Calculated properties

We ran r²SCAN on KSrBi$_{2}$O$_{6}$ [No. 121] and found that its bulk modulus is 118 GPa.

When Ge$_{2}$Te$_{3}$ [No. 166] is calculated with r2SCAN+D4, the bulk modulus is 31 GPa.

We ran r²SCAN on La$_{4}$ScTe$_{5}$ [No. 166] and found that its bulk modulus is 59 GPa.

When KScHBP$_{2}$O$_{9}$ [No. 2] is calculated with r²SCAN, the bulk modulus is 58 GPa.

When LaVO4 [I41/a] is calculated with r²SCAN, the bulk modulus is 135 GPa. Measurements on LaVO4 (P21/c) find a bulk modulus of 106 GPa (equation of state).

We ran r²SCAN on AgAuO$_{2}$ [No. 14] and found that its bulk modulus is 79 GPa.

When YCu2Te3 [C2/m] is calculated with r2SCAN+rVV10, the bulk modulus is 48 GPa.

When Ag(C$_{4}$H$_{6}$N$_{2}$S)(NO$_{3}$) [No. 4] is calculated with r2SCAN+rVV10, the bulk modulus is 19 GPa.

When Ca$_{3}$ScAlSi$_{3}$O$_{12}$ [No. 206] is calculated with r2SCAN+U, the bulk modulus is 157 GPa.

When Lu$_{3}$Fe$_{7}$Co$_{2}$ [No. 166] is calculated with r²SCAN, the bulk modulus is 124 GPa.

When Ni$_{3}$Pt$_{4}$ [No. 146] is calculated with PBEsol, the bulk modulus is 254 GPa.

When Cd$_{4}$BeS$_{5}$ [No. 82] is calculated with r²SCAN, the bulk modulus is 66 GPa.

When Co$_{3}$Sn$_{7}$ [No. 229] is calculated with r²SCAN, the bulk modulus is 104 GPa.

When Fe$_{2}$Ni [No. 63] is calculated with r²SCAN, the bulk modulus is 185 GPa. In the lab, Fe2Ni (alloy, Fm-3m) shows a bulk modulus of 101.6 GPa (298 K, adiabatic).

When Sc$_{6}$CdTe$_{2}$ [No. 189] is calculated with r2SCAN+rVV10, the bulk modulus is 75 GPa.

We ran r²SCAN on Sc$_{3}$TaN$_{4}$ [No. 65] and found that its bulk modulus is 248 GPa.

When Zn16TcSi15O48 [P1] is calculated with r²SCAN, the bulk modulus is 82 GPa.

When HgCd4Ga2Se8 [I-4m2] is calculated with r2SCAN+rVV10, the bulk modulus is 45 GPa.

We ran r2SCAN+rVV10 on Sc$_{2}$TeO$_{6}$ (scandium tellurate) [No. 150] and found that its bulk modulus is 171 GPa.

We ran r2SCAN+rVV10 on LuGaO$_{3}$ [No. 185] and found that its bulk modulus is 189 GPa.

We ran r2SCAN+rVV10 on Cs$_{2}$Mo$_{4}$O$_{13}$ (cesium tetramolybdate) [No. 2] and found that its bulk modulus is 31 GPa.

When AlSnO3 [P-31m] is calculated with r²SCAN, the bulk modulus is 117 GPa.

We ran r2SCAN+rVV10 on ZrGe$_{3}$ [No. 63] and found that its bulk modulus is 111 GPa.

When CuBe2GaS4 [I-42m] is calculated with r²SCAN, the bulk modulus is 92 GPa.